crystal & space group & method & volume [Å³/atom] & experimental value \\
\hline
WMnP & Pnma & DFT-r2SCAN & 14.2 & - \\
TlBiO2Cl2 & Pmmn & DFT-r2SCAN & 20.7 & - \\
ilmenite-type MnGeO3 & R-3 & r²SCAN+U & 10.5 & MnGeO3 (Pbca): volume 12.07 Å³/atom (diffraction) \\
V3CN & No. 58 & DFT-r2SCAN & 9.9 & - \\
BeSiO3 & No. 40 & DFT-HSE06 & 12.2 & - \\
BaCu2Sb2 & No. 139 & r²SCAN+rVV10 & 23.8 & - \\
YScPt2 & No. 31 & DFT-r2SCAN & 20.3 & - \\
LiCaSb & No. 62 & r²SCAN+rVV10 & 24.2 & - \\
NiTi2S4 & No. 227 & DFT-PBEsol & 16.6 & - \\
Ho2S3 & R-3 & DFT-r2SCAN & 25.9 & - \\
MnReO4 & No. 2 & DFT-r2SCAN & 10.7 & - \\
Ta2O3Cl4 & No. 12 & DFT-r2SCAN & 22.3 & - \\
CsZn3Sn3Cl13 & P63 & DFT-r2SCAN & 30.1 & - \\
ThPuTe2 & No. 225 & DFT-r2SCAN & 28.3 & - \\
FePt2Al3 & No. 164 & DFT-r2SCAN & 13.7 & - \\
ScPtGa2 & No. 63 & DFT-r2SCAN & 16.9 & - \\
HgSeS2 & P-421m & r²SCAN+rVV10 & 29.4 & - \\
Fe2BrF5 & Amm2 & r²SCAN+U & 16.5 & - \\
BaCo2P2 & I4/mmm & DFT-r2SCAN & 17.9 & - \\
LiVO3 & Pnma & r²SCAN+rVV10 & 13.2 & - \\
Cs2KCeF6 & No. 225 & DFT-r2SCAN & 22.5 & - \\
GeMoO4 & I41/a & DFT-r2SCAN & 12.6 & - \\
calcite-type vanadium borate & - & DFT-r2SCAN & 8.9 & volume 8.64 Å³/atom (diffraction) \\
CsMnCrSe2 & No. 66 & DFT-r2SCAN & 26.6 & - \\